Computed values

crystal  space group  system  observed  theory  remark  calculated E_gap [eV]
RbSrCl₂Br  P4/mbm  (101) surface, 4.7-Å-thick slab  -  LDA  -  3.90
ScZrN2  R-3m  -  -  HSE12s  -  0.00
intermetallic SrCaAu₂Ga₂  P3̄m1  (112̄0) surface, 9.1-Å-thick slab  -  HISS  -  0.00
Ta7Nb  I4/mmm  (100) surface, 9.3 Å film  -  HSE06  -  0.00
iron copper oxide FeCuO  P4/nmm  ultrathin sheet, 1 layer thick  -  PBEsol+DMFT  not the ground state  0.00
nickel vanadium sulfide NiV₂S₄  C2/m  -  -  HSE06  -  0.00
LaPd2GaGe  P4/nmm  (100) surface, 4.3 Å film  -  rev-vdW-DF2  -  0.00
vanadium oxide VO  P4/nmm  (100) surface, 4.2-Å-thick slab  -  HSE06  -  0.00
strontium lanthanum silicide SrLaSi₄  I4̄m2  -  -  HSE06  -  0.00
intermetallic Ir₂NiRu₅Cu₄  Cm  -  -  HSE06  -  0.00
intermetallic WCo₃Al₂  P4/mmm  (101) surface, 5.3-Å-thick slab  -  r2SCAN  -  0.00
scandium gallium aluminum arsenide Sc₂GaAlAs₄  Amm2  -  -  PBEsol  -  0.47
scandium gallium aluminum nitride Sc₃GaAlN₅  Imm2  (010) surface, 4.4-Å-thick slab  -  vdW-DF-cx  -  1.15
intermetallic TiZnGa  P6̄m2  (112̄0) surface, 8.4-Å-thick slab  -  r2SCAN+SOC  -  0.00
Ta3Mo  C2/m  (100) surface, 13.8 Å film  -  HSE06  -  0.00
ordered AlP₀.₆As₀.₄  -  slab cut parallel to the (010) plane, thickness ≈ 8 Å, indexed as {110} in the underlying cubic cell  -  HISS  -  2.24
rubidium nickel arsenide Rb₂NiAs₂  Cmcm  -  -  HISS  -  1.99
Pt4Ag  I4/m  (101) surface, 9.9 Å film  -  LDA  -  0.00
Ge₉C  Imm2  -  -  HSE06  -  0.00
titanium gallium oxide Ti₃GaO  Cmcm  (110) surface, 5.9-Å-thick slab  bulk Ti3GaO (Cmcm): band gap = 0 eV (metallic, no gap)  SG4  -  0.00
lanthanum silver silicide LaAg₂Si₂  I4/mmm  (100) surface, 6.4-Å-thick slab  -  LDA  -  0.00
Sb2AsS2  C2/m  -  -  HSEsol  -  0.53
intermetallic SrHfIr₂Al  I4̄m2  -  -  r2SCAN  -  0.00
palladium telluride Pd₈Te  I4/mmm  (100) surface, 8.3-Å-thick slab  -  PBEsol  -  0.00